Computed values

At the HSE06 level, alpha-neodymium metaborate (remark: 4f levels left out) shows a calculated VBM–CBM gap of 7.4 eV.
At the r²SCAN level, Cu2Au in P-3m1, no. 164 shows a calculated VBM–CBM gap of 0.0 eV.
According to HSE06, AgBiO2 in P21/m, no. 11 has a calculated VBM–CBM gap of 2.3 eV.
According to HSE06, Mg2SnF6 in C2/c has a calculated VBM–CBM gap of 4.5 eV.
According to r2SCANh, MgZn7Te8O32 in C2 has a calculated VBM–CBM gap of 2.7 eV.
According to an optimally tuned hybrid, CaCrO4 in I41/amd has a calculated VBM–CBM gap of 4.5 eV.
At the HSE06 level, Ba2SeO5 in Pnma shows a calculated VBM–CBM gap of 4.6 eV.
According to DD-r2SCANH with spin-orbit coupling, tristrontium silicate in I4/mcm, no. 140 has a calculated VBM–CBM gap of 7.2 eV.
According to HSE06, Ba2CrO4 in P21/c, no. 14 has a calculated VBM–CBM gap of 3.4 eV.
According to G0W0 with spin-orbit coupling, Ag2MgGeTe4 in I-4, no. 82 has a calculated VBM–CBM gap of 1.0 eV.
At the HSE06 with spin-orbit coupling level, CaPdTeO6 in P-31c, no. 163 shows a calculated VBM–CBM gap of 3.6 eV.
According to r²SCAN, Ca26MgF54 in Fm-3m, no. 225 has a calculated VBM–CBM gap of 7.9 eV.
At the r²SCAN level, Sm2C2Te in C2/c, no. 15 (remark: 4f levels left out) shows a calculated VBM–CBM gap of 0.0 eV.
According to HSE06, Ga2TeS2 in Cc, no. 9 has a calculated VBM–CBM gap of 1.5 eV.
According to an optimally tuned hybrid with spin-orbit coupling, YCu3S3 in R-3, no. 148 has a calculated VBM–CBM gap of 2.3 eV. Measurements on YCu3S3 (trigonal, P-3) find a band gap of 1.78 eV (conductivity).
According to HSE06, CuAlSnSe4 in I-4, no. 82 has a calculated VBM–CBM gap of 1.6 eV. As measured, CuAlSnSe4 (tetragonal) has a band gap of 1.9 eV.
According to DD-RSH-CAM with spin-orbit coupling, cristobalite-type boron arsenate has a calculated VBM–CBM gap of 9.5 eV.
According to r²SCAN, Pr2ScSi2 in P4/mbm, no. 127 (remark: 4f levels left out) has a calculated VBM–CBM gap of 0.0 eV.
According to HSE06, Bi4MnSi5O18 in Pm, no. 6 has a calculated VBM–CBM gap of 2.7 eV.
According to DD-RSH-CAM with spin-orbit coupling, Ca3GaAs3 in Pnma, no. 62 has a calculated VBM–CBM gap of 1.1 eV.
According to HSE06, SrP2 in P21/c, no. 14 has a calculated VBM–CBM gap of 1.4 eV. In the lab, it shows a band gap of 1.3 eV (UV-vis spectroscopy).
At the HSE06 level, LuWN2 in P63/mmc shows a calculated VBM–CBM gap of 0.0 eV.
At the HSE06 level, Tl2ZnF4 in I4/mmm, no. 139 shows a calculated VBM–CBM gap of 4.7 eV.
According to DD-RSH-CAM with spin-orbit coupling, Ag2GeS3 in Cmc21, no. 36 has a calculated VBM–CBM gap of 2.0 eV. In experiments on Ag2GeS3 (Cmc21), the band gap is 2.04 eV (powder, UV-vis diffuse reflectance).
According to HSE06, Sm2HgO4 in C2/m, no. 12 (remark: 4f levels left out) has a calculated VBM–CBM gap of 3.9 eV.
At the HSE06 level, Pb16PdZr12Ti3O48 in P1, no. 1 shows a calculated VBM–CBM gap of 2.9 eV.
At the B3LYP level, CaZn15O16 in Cm, no. 8 shows a calculated VBM–CBM gap of 3.0 eV.
According to r2SCANh, Cu8Ga7VO16 in C2/m, no. 12 has a calculated VBM–CBM gap of 2.0 eV.
According to HSE06, smirnite (Bi2O2(TeO3)) has a calculated VBM–CBM gap of 3.4 eV. Experimentally, it has a band gap of 3.21 eV.
According to r2SCANh, MgCd16Be7O24 in Pm, no. 6 has a calculated VBM–CBM gap of 2.0 eV.
According to G0W0 with spin-orbit coupling, LaBi3Te6 in P21/m, no. 11 has a calculated VBM–CBM gap of 0.4 eV.
At the r2SCAN+rVV10 level, ordered GaSe0.5S2.5 in P1, no. 1 shows a calculated VBM–CBM gap of 1.3 eV.